Calculated properties

crystal  space group  case  theory  remark  volume [Å³/atom]  measured
monoclinic ordered Mo₀.₃₇₅W₀.₆₂₅N  No. 12  -2.4% uniaxial deformation along [001]  MACE-MPA-0 (machine-learned potential)  -  10  -
hexagonal Sn₂N₂S  No. 194  -  PET-OMAD-S (machine-learned potential)  -  15  -
orthorhombic ordered Zr₀.₂₅Ti₁.₇₅N  No. 38  -  GFN1-xTB (tight binding)  -  12  -
Hf2Ti2CN3  Pmm2  +3% biaxial strain in the (010) plane  DFT-PBE  -  11  -
D022 VPt₃  -  -1% uniaxial deformation along [110]  MEAM (force field)  -  14  unstrained VPt3 (I4/mmm): volume 14.36 Å³/atom (diffraction)
cubic PdIn  No. 221  under 9 GPa pressure  DFT (r2SCAN)  -  17  -
rhombohedral Co₃NiSi₄  No. 146  -1.5% equibiaxial strain in (0001)  DFT-PBE  -  11  -
cubic Ru₂CoSn  No. 225  -  SevenNet-l3i5 (machine-learned potential)  -  15  -
hexagonal LaMn₃Si₂  No. 191  in the ferromagnetic phase  DFT (LDA)  -  15  -
orthorhombic ordered ZnSe₀.₅Te₀.₅  No. 31  -  Stillinger-Weber (force field)  -  26  -
anticotunnite sodium sulfide  -  -  MACE-MPA-0+D3(BJ) (machine-learned potential)  -  20  Na2S (Fm-3m): volume 23.39 Å³/atom (diffraction)
wurtzite zinc telluride  -  -  DFT (LDA)  -  27  volume 27.59 Å³/atom (diffraction)
trigonal BeMgO₂  No. 156  -  DFT-PBE  -  10  -
cubic MgAl  No. 227  -  EAM (force field)  -  19  -
rhombohedral Y₃MnNi₅  No. 148  -  DFT-PBE  -  17  -
orthorhombic NbZr₂O₆  No. 71  under 4 GPa pressure  MACE-MPA-0 (machine-learned potential)  -  11  -
trigonal Sc₂AlN₃  No. 164  under 3 GPa pressure  DFT-PBEsol  -  10  -
rhombohedral ordered Si₀.₅Ge₀.₂₅Sn₀.₂₅  No. 160  +2.4% uniaxial deformation along [11̄00]  GFN1-xTB (tight binding)  -  25  -
YGa3Al4N8  Cm  -  DFT-PBEsol  -  12  -
cubic LiPt  No. 221  -  WC  -  12  LiPt (P-6m2): volume 13.62 Å³/atom (diffraction)
cubic Sr₂HfSnO₆  No. 225  -  DFT-PBE  doubtful  14  -
WC-type niobium nitride  -  under 2.5 GPa pressure  PET-OMAD-S (machine-learned potential)  -  11  NbN (P-6m2) at ambient pressure: volume 10.44 Å³/atom (diffraction)
tetragonal Pb₂ZrRuO₆  No. 123  -  MACE-MPA-0 (machine-learned potential)  -  14  -
trigonal ordered W₀.₅Mo₀.₅SeTe  No. 156  +1.5% equibiaxial strain in (0001)  rev-vdW-DF2  -  23  -
orthorhombic Ru₃Ir  No. 25  -  BLYP  -  15  -
CsCl-type ruthenium aluminide  -  -  r2SCAN+rVV10  -  13  volume 13.39 Å³/atom (diffraction)
monoclinic YNbO₄ (yttrium niobate)  No. 14  +1.2% uniaxial deformation along [001]  DFT-PBE  -  13  unstrained YNbO4 (C2/c): volume 12.22 Å³/atom (diffraction)
hexagonal Mn₃Ge  No. 194  -  DFT (r2SCAN)  doubtful  14  -
rhombohedral HfZr₂SiO₈  No. 166  -  DFT-PBEsol  -  10  -
monoclinic CsH₂SbO₄  No. 4  -1.5% equibiaxial strain in (001)  MACE-MPA-0 (machine-learned potential)  -  18  -
tetragonal NbP (niobium phosphide)  No. 109  -  DFT-PBE  -  16  -
trigonal ordered Cd₀.₅Zn₀.₅Se  No. 156  -  r2SCAN+D3(BJ)  -  25  -